{"compound": "Li2TlAsSe4", "space_group": "I-42m", "method": "DFT (PBEsol)", "elastic stiffness coefficient c33 [GPa]": 29.26, "elastic stiffness coefficient c44 [GPa]": 11.20, "highest phonon frequency at q = 0 for the cell used in the calculation [1/cm]": 323.4, "Hill-averaged Poisson ratio": 0.300, "isotropic aggregate V_P [km/s]": 2.898, "speed of sound (shear waves, polycrystal) [km/s]": 1.549}
{"compound": "PtPdTe3Se", "system": "neutral vacancy on the Te sublattice (site 1 of 3) in a sheet, supercell size: 24 atoms, reference: pure elements", "method": "r2SCAN+rVV10", "E_f [eV]": 1.47}
{"compound": "MgH2OCl2", "space_group": "Pnma", "system": "Se on the Cl site (4-fold site), 12.5% Se doping", "method": "r2SCAN+rVV10", "remark": "doubtful: the moment doesn't fit the electron count, so bands are partly filled on this k-mesh", "total spin magnetic moment of the cell [μB]": 0.667, "maximum site-projected spin moment [μB]": 0.377}
{"compound": "Cs2TlCl5", "space_group": "I4mm", "system": "(100) surface, 19.3 Å film", "method": "HSE06 hybrid DFT", "surface energy γ [J/m2]": 0.08}
{"compound": "CrSb3S8", "space_group": "R-3m", "system": "two-dimensional structure, 1-layer", "method": "vdW-DF-C09", "work function Φ [eV]": 5.52}
{"compound": "Ti2NbRu6Al3", "space_group": "P-3m1", "system": "(10-10) surface, 7.4 Å film", "method": "HSE06 hybrid DFT", "work function Φ [eV]": 4.13}
{"compound": "InAlAs2", "space_group": "P3m1", "system": "(11-20) surface, 8.3 Å film", "method": "r2SCAN meta-GGA", "computed energy gap [eV]": 1.81}
{"compound": "α-PbCl2-type manganese(II) fluoride", "system": "(0 0 1) surface plane, 3.4 Å thin film", "method": "HSEsol", "remark": "not the ground state", "total magnetic moment per atom [μB per atom]": 1.67}
{"compound": "TiTaNbMo6", "space_group": "Fmm2", "system": "Zr on the Nb site, 1-in-4 replacement", "method": "r2SCAN+SOC", "DOS within ~0.4 eV of E_F [states/eV per atom]": 0.711}
{"compound": "Pt3Pd", "space_group": "P63/mmc", "system": "(0001) surface, 7.0 Å film", "method": "DFT-LDA", "remark": "doubtful: it includes the strain energy of another functional's geometry", "surface energy γ [J/m2]": 1.80}
{"compound": "ordered In0.5Ga0.5BAs2", "space_group": "P1", "system": "(0 1 0) surface plane, 9.2 Å thin film", "method": "DFT (PBEsol)", "computed energy gap [eV]": 0.47}
{"compound": "Mn2Co8Al5In", "space_group": "P2/m", "method": "r2SCAN meta-GGA", "total magnetic moment per atom [μB per atom]": 0.66}
{"compound": "Mn12Al23Tl", "space_group": "Amm2", "method": "DFT (PBEsol)", "remark": "not the ground state", "DOS within ~0.4 eV of E_F [states/eV per atom]": 0.544, "spin polarization near E_F [%]": -31.36, "maximum site-projected spin moment [μB]": 1.942}
{"compound": "Ca2AgZn2P3", "space_group": "P63/mmc", "system": "neutral P-on-Zn antisite, 48-atom cell", "method": "r2SCAN meta-GGA", "mean radial displacement of the defect's first coordination shell (positive outward) [Å]": 0.094, "maximum host-atom displacement Δr_max [Å]": 0.150}
{"compound": "Ti3InN", "space_group": "C2/m", "method": "r2SCAN meta-GGA", "computed energy gap [eV]": 0.00}
{"compound": "B3N2P", "space_group": "I-4m2", "system": "(100) surface, 4.2 Å film", "method": "TASK", "work function Φ [eV]": 4.81}
{"compound": "La2IrAg", "space_group": "R-3m", "system": "(11-20) surface, 8.4 Å film", "method": "r2SCAN+SOC", "DOS within ~0.2 eV of E_F [states/eV per atom]": 0.531}
{"compound": "D022 vanadium trialuminide", "system": "Re on the Al site (site 2 of 2), 1-in-27 replacement", "method": "optB86b-vdW", "DOS within ~0.4 eV of E_F [states/eV per atom]": 0.472}
{"compound": "LaCrAs2", "system": "(11-20) film, about 8 Å thick (on the ordered crystal's own axes), with Y for the outermost La", "method": "HSE06 hybrid DFT", "DOS within ~0.2 eV of E_F [states/eV per atom]": 0.143, "spin polarization near E_F [%]": 22.90, "maximum site-projected spin moment [μB]": 3.710}
{"compound": "ordered Hf0.5Zr0.5Se1.25Te0.75", "space_group": "P3m1", "system": "neutral vacancy on the Se sublattice (site 5 of 5), supercell size: 36 atoms, reference: pure elements", "method": "rev-vdW-DF2", "E_f [eV]": 3.77}
{"compound": "kesterite copper zinc germanium sulfide", "system": "Si on the Zn site, 1-in-5 replacement", "method": "DFT (PBEsol)", "computed largest gap near E_F [eV]": 0.226, "computed E_gap (HOMO-LUMO) [eV]": 0.000, "measured": "undoped Cu2ZnGeS4 (I-4): band gap 2.11 eV (10 K, optical transmission)"}
{"compound": "vacancy-ordered double perovskite Rb2SnCl6", "space_group": "Fm-3m", "method": "HSE06 hybrid DFT", "heat of formation [eV per atom]": -1.58, "measured": "formation enthalpy -1529 kJ/mol (single crystal, 298 K)"}
{"compound": "ordered In0.125Ga0.25Al0.625As", "space_group": "Cm", "method": "M05-2X", "computed largest gap near E_F [eV]": 3.912, "computed E_gap (HOMO-LUMO) [eV]": 3.912}
{"compound": "SnZrS3", "space_group": "Pnma", "method": "r2SCAN meta-GGA", "hole eff. mass (directional harmonic avg.) [m0]": 0.701}
{"compound": "Ti3WNi2", "space_group": "P4/mmm", "system": "(110) surface, 8.7 Å film", "method": "SOGGA", "remark": "doubtful: it includes the strain energy of another functional's geometry", "surface energy γ [J/m2]": 2.43}
{"compound": "Ti5In2Sn", "space_group": "I4/mmm", "system": "(1 0 0) surface plane, 8.3 Å thin film", "method": "HSE06 hybrid DFT", "computed energy gap [eV]": 0.00}
{"compound": "Ca2AgGa3Al4", "space_group": "P-4m2", "system": "neutral Ca interstitial, 30-atom cell, from the pure elements", "method": "HSE06 hybrid DFT", "remark": "doubtful: it includes the strain energy of another functional's geometry", "E_f [eV]": 3.15}
{"compound": "Sc2Cr2CSi2", "space_group": "C2/m", "system": "neutral antisite Si on the C sublattice, cell size N_atoms = 28", "method": "mBEEF", "DOS within ~0.4 eV of E_F [states/eV per atom]": 0.411}
{"compound": "Nb6WRh", "space_group": "I4/mmm", "method": "r2SCAN+SOC", "DOS within ~0.2 eV of E_F [states/eV per atom]": 0.675}
{"compound": "TlZnCl3", "space_group": "C2/m", "method": "DFT (PBEsol)", "computed largest gap near E_F [eV]": 3.786, "computed E_gap (HOMO-LUMO) [eV]": 3.786}
{"compound": "Rb2CdO2", "space_group": "Pbcn", "system": "(001) surface, 9.4 Å film", "method": "PBEsol+D3", "computed minimum direct band gap [eV]": 1.360}
{"compound": "Ca2SnBiO6", "space_group": "R3", "system": "neutral native Ca interstitial, cell size N_atoms = 30", "method": "r2SCAN meta-GGA", "remark": "doubtful: the average over energy may be far from the value at the Fermi level itself, and can even change the other way", "DOS within ~0.4 eV of E_F [states/eV per atom]": 0.091}